Compound; Space group; System; Method; Remark; Calculated band-gap energy [eV]; experiment
rhombohedral AtCd26NaSe26; R3m; -; HSEsol; -; 1.4; -
monoclinic O4Rb2W; C2/m; -; GW (G0W0 from r2SCAN); -; 7.3; -
HgAl2F6; Fd-3m; -; DD-RSH-CAM with spin-orbit coupling; -; 6.2; -
monoclinic Cs2CuO4Sb; P21/m; -; HSE; -; 3.0; -
monoclinic Ca2LiMn2NaO24P6V4; C2/m; -; r2SCAN+U; -; 2.2; -
CaMnO3; Pnma; -; HSE; -; 2.6; optical gap 1.55 eV (at room temperature, from the onset of optical conductivity)
monoclinic Ag2F3Nb3O7; P21; -; r²SCAN; -; 2.1; -
cubic perovskite CsF3Mg; -; -; HSE; -; 9.1; -
MgIn2Se4; Fd-3m; -; HSE; -; 1.8; -
hexagonal B5N3O3; P-62m; -; DD-RSH-CAM; -; 7.4; -
orthorhombic Ge6Y5; Cmmm; -; r²SCAN; -; 0.0; -
orthorhombic Hg2MgSSe2; Cmc21; -; HSE; -; 1.3; -
monoclinic BiKNbO6Rb; Pc; -; HSE; -; 0.6; -
MgSi4O9; P-1; -; HSE; -; 7.0; -
N-Nb2O5; C2/m; -; HSE; -; 3.0; Nb2O5 (phase not stated): band gap 3.4 eV (n-type)
monoclinic Ca8Gd15MnO32; C2/m; -; r²SCAN; -; 1.6; -
tetragonal Br5Cs2In; P4/mmm; -; QSGW; -; 5.1; -
ThRh; Cmcm; -; r²SCAN; -; 0.0; band gap 0 eV (B_f, a metal, no gap)
trigonal Ba4Ca8F3H21; P321; -; HSE; -; 4.2; -
rhombohedral Ba3Be2O8Sr3; R32; -; an optimally tuned hybrid with spin-orbit coupling; -; 5.4; -
tetragonal O2V; P4/nmm; -; HSE; -; 4.2; O2V (phase not stated): band gap 0.67 eV (semiconducting state, below transition)
K2La2S3; R-3m; -; r2SCAN+rVV10; -; 0.0; -
fersmite (CaNb2O6); -; -; HSE; -; 5.3; -
tetragonal Mo5Si; P42/mmc; ISPIN = 1; r²SCAN; -; 0.0; -
trigonal BaGe3O9Si; P3; -; HSE; -; 5.4; -
InSe; Pnnm; -; evGW0; -; 1.4; InSe (layered bulk crystal, polytype not specified, R3m): band gap 1.35 eV (optical transmission)
tetragonal GeN2Sr; I-42d; -; HSE; -; 3.9; -
orthorhombic Al8Lu3Tm; Pmmm; -; r²SCAN; 4f levels left out; 0.0; -
tetragonal CdIn2N4Sn; I-4; -; r2SCAN+rVV10; -; 0.0; -
Mg6NiFeO8; I4/mmm; -; r2SCAN+U; -; 2.4; -
Sm3Hf(HO2)(SeO4)4(OH)4·3H2O; P1; -; HSE; 4f levels left out; 4.8; -
orthorhombic AuGaS2; Ibam; -; HSE06+D3; -; 1.3; -